Crystal  Symmetry  Case  Theory  Remark  Result  experiment
TaNbIn  I4mm  -  DFT (PBEsol)  -  density of states within about 0.2 eV of the Fermi level 0.751 states/eV per atom; mean Fermi velocity 3.635 10⁵ m/s; shear modulus (Hill average) 76.08 GPa; Young's modulus (Hill average) 195.5 GPa; elastic constant C11 222.5 GPa; elastic constant C12 155.0 GPa  -
3R-MoSe₂  R3m, rhombohedral  -  GFN1-xTB (tight binding)  doubtful: it relaxed to a cell whose proportions differ from the given one's by over 8%  calculated band gap 1.00 eV  MoSe2 (R3m): optical gap = 1.54 eV (nanostructure, 1 layer, photoluminescence)
tetragonal CsKNa₂Se₂  P4mm, tetragonal  -  MS0  -  formation energy -1.21 eV per atom  -
tetragonal MgCu₂SiS₄  I-42m, tetragonal  biaxial ε_∥ = +2.25%, (001) plane  DFT (r2SCAN)  -  energy relative to the unstrained cell 5.606 meV/atom; mean in-plane stress, positive in tension 2.122 GPa  -
TaIrPtNi  Pmmm  -  DFT (r2SCAN)  -  density 18.26 g/cm³; mean distance to the nearest neighbour 2.683 Å; lattice constant a 3.769 Å; lattice constant b 3.819 Å; lattice constant c 3.961 Å; mean distance from the Ta site to its 12 nearest neighbours 2.723 Å  -
orthorhombic YIrZn  Cmcm, orthorhombic  -  DFT-LDA  -  calculated band gap 0.00 eV  -
rhombohedral BeCdZn₂S₄  R3m, rhombohedral  -  DFT (PBEsol)  without LO-TO splitting  highest zone-center phonon 597 cm⁻¹  -
LaPdIrGe2  I-4m2  on the lattice of LaCoIrGe2  DFT (r2SCAN)  -  resistivity from phonons at 300 K (in the basal plane) 59.56 μΩ cm; resistivity from phonons at 300 K (along c) 43.80 μΩ cm; electron-phonon coupling constant λ 0.624; electrons' mean free path at 300 K 3.779 nm  -
Cu2Al2S3Te  C2  -  DFT (PBEsol)  doubtful  mean electronic relative permittivity 7.933; long-wavelength refractive index (mean over directions) 2.817  -
rhombohedral Mg₂CdZnO₄  R-3m, rhombohedral  -  DFT (PBEsol)  -  static dielectric constant 16.3  -
monoclinic Sb₂Te₃  Cm, monoclinic  -  HISS  -  calculated band gap 0.39 eV  Sb2Te3 (rhombohedral, R-3m): band gap = 0.3 eV
rhombohedral CaCu₄As₂  R-3m, rhombohedral  -  r²SCAN+SOC  -  volume 15.9 Å³ per atom  -
tetragonal GaAl₂P₂Sb  I-4m2, tetragonal  -3.6% axial strain along [001] at fixed cross-section  rSCAN  -  energy relative to the unstrained cell 11.20 meV/atom; uniaxial stress, positive in tension -4.363 GPa  -
BaCu2O2  I41/amd  +1.5% shear strain between [100] and [001]  DFT (r2SCAN)  -  energy relative to the unstrained cell 0.215 meV/atom; shear stress 0.279 GPa  -
La2CoRh2Ni  C2/m  -0.8% uniaxial strain along [010]  DFT (r2SCAN)  without LO-TO splitting  highest zone-center phonon 233 cm⁻¹  -
monoclinic TaTiMo₂  C2/m, monoclinic  lattice parameters set to TaWMo₂ values  AM05  -  calculated band gap 0.00 eV  -
trigonal BaRhO₆I  P312, trigonal  -  DFT (r2SCAN)  -  lowest optical phonon at the zone centre (negative if imaginary) 93.18 cm⁻¹; mean electronic relative permittivity 4.323; long-wavelength refractive index (mean over directions) 2.079; birefringence (extraordinary less ordinary index) -0.434  -
tetragonal YAgIn₅  P4/mmm, tetragonal  -  DFT (PBEsol)  -  phonon-limited resistivity at 300 K 19.3 μΩ cm  -
MgZn2S2Te  Imm2  -1.6% uniaxial strain along [100]  DFT (r2SCAN)  -  longest distance from S to its first shell of neighbours 2.453 Å; mean transverse strain 0.441 %  -
AgAu2TeSe3I  Cm  +1.5% uniaxial strain along [001]  DFT (r2SCAN)  -  longest distance from Au to its first shell of neighbours 3.372 Å; mean transverse strain -0.536 %  -
monoclinic Ta₅Si  P2/m, monoclinic  -  DFT (r2SCAN)  doubtful  volume 17.2 Å³ per atom  -
ScHfSn  P4/nmm  -  DFT (PBEsol)  -  density of states within about 0.2 eV of the Fermi level 0.685 states/eV per atom; Drude plasma energy (mean over directions) 3.004 eV; Drude plasma energy (in the basal plane) 3.476 eV; Drude plasma energy (along c) 1.705 eV; resistivity times mean free path, ρλ (mean over directions) 19.17 10⁻¹⁶ Ω m²; resistivity times mean free path, ρλ (in the basal plane) 14.61 10⁻¹⁶ Ω m²  -
cubic Ba₂MgSeO₆  Fm-3m, cubic  -  DFT (r2SCAN)  without LO-TO splitting  highest zone-center phonon 675 cm⁻¹  -
Sc3CPb  Pm-3m  -  PET-OMAD-S (machine-learned potential)  -  bulk modulus 97 GPa  -
tetragonal Hf₂SnSiO₈  I-4m2, tetragonal  -  revTPSS  doubtful: the cell and its end members may not have kept one structure  energy of mixing from HfSiO4 and HfSnO4 in the I41/amd structure 38.76 meV/atom  -
orthorhombic IrAl₂  Immm, orthorhombic  -  DFT-LDA  -  density of states within about 0.2 eV of the Fermi level 0.179 states/eV per atom; mean Fermi velocity 7.871 10⁵ m/s  -
trigonal HfNbSe₂Te₂  P-3m1, trigonal  -  DFT-LDA  -  density of states within about 0.2 eV of the Fermi level 0.619 states/eV per atom  -
In4N3Sb  Pm  -  DFT (PBEsol)  without LO-TO splitting  highest zone-center phonon 514 cm⁻¹  -
LaYGaZn  F-43m  -  DFT (PBEsol)  -  lowest optical phonon at the zone centre (negative if imaginary) 108.9 cm⁻¹; electron-phonon coupling constant λ 0.584; electrons' mean free path at 300 K 4.634 nm  -
cubic perovskite LaFeO₃  -  -  DFT (r2SCAN)  -  volume 11.8 Å³ per atom  LaFeO3 (Pnma): volume = 12.11 Å³/atom (diffraction)
Ge2Sn4SiC  Amm2  +1.6% uniaxial strain along [100]  DFT (PBEsol)  -  density of states within about 0.2 eV of the Fermi level 0.228 states/eV per atom; energy relative to the unstrained cell 1.183 meV/atom; uniaxial stress, positive in tension 1.000 GPa  -
triclinic SiO₂  P1, triclinic  -  GLLB-SC  -  calculated band gap 10.42 eV  SiO2 (quartz, P3121): band gap = 9.0 eV (approximate)